{"compound": "PuRh3", "space_group": "Pm-3m", "system": "+2% biaxial strain in the (110) plane", "method": "PBEsol", "mean atomic volume [Å3/atom]": 15.5, "measured": "unstrained PuRh3 (Pm-3m): volume 16.51 Å³/atom (diffraction)"}
{"compound": "RhCu2Al4", "space_group": "Cmmm", "system": "-2% biaxial strain in the (001) plane", "method": "LDA", "near-Fermi-level density of states (DOS, window half-width ≈ 0.2 eV) [states/eV per atom]": 0.246}